Computed values

With DD-r2SCANH+SOC, we obtain for SeO2 (Pmc21, no. 26) a theoretical max. energy gap near EF of 5.707 eV and a theoretical energy of the lowest unoccupied state relative to the highest occupied state of 5.707 eV.
With DFT-HSE06, we obtain for neutral Vac_K in KLiZnTe2 (I-4m2, no. 119) (supercell of 25 atoms) a theoretical max. energy gap near EF of 2.384 eV and a theoretical energy of the lowest unoccupied state relative to the highest occupied state of 0.000 eV.
Calculations on TaNbO5 (C2) with evGW@r2SCAN yield a theoretical max. energy gap near EF of 4.826 eV and a theoretical energy of the lowest unoccupied state relative to the highest occupied state of 4.826 eV.
With DFT-PBEsol, we obtain for Hg_Zn in Y2ZnO4 (C2/m, no. 12) (sublattice concentration 1/4) a theoretical max. energy gap near EF of 2.783 eV and a theoretical energy of the lowest unoccupied state relative to the highest occupied state of 2.783 eV.
Calculations on Br_S in YTlSSe (P63mc, no. 186) (sublattice concentration 1/8) with DFT-HSE06 (remark: doubtful: the moment doesn't fit the electron count, so bands are partly filled on this k-mesh) yield a theoretical max. energy gap near EF of 1.433 eV, a theoretical energy of the lowest unoccupied state relative to the highest occupied state of 0.000 eV, a total magnetic moment per cell of 0.500 μB and a largest local magnetic moment (spin contribution) of 0.042 μB.
Calculations on S_P in chalcopyrite CdGeP2 (sublattice concentration 1/16) with DFT-HSE06 yield a theoretical max. energy gap near EF of 1.220 eV and a theoretical energy of the lowest unoccupied state relative to the highest occupied state of 0.000 eV. As measured, undoped CdGeP2 (I-42d) has a band gap of 1.8 eV (0 K).
With DFT-HSE06, we obtain for Pb substituting for Sn in Cu2CdSnS2Se2 (Fmm2) (1 in 4) (remark: doubtful) a theoretical max. energy gap near EF of 0.639 eV.
Calculations on Zn2PN3 (Cmc21, no. 36) with QSGW yield a theoretical max. energy gap near EF of 4.970 eV and a theoretical energy of the lowest unoccupied state relative to the highest occupied state of 4.970 eV. As measured, Zn2PN3 (Cmc21) has a band gap of 3.7 eV (powder, diffuse reflectance).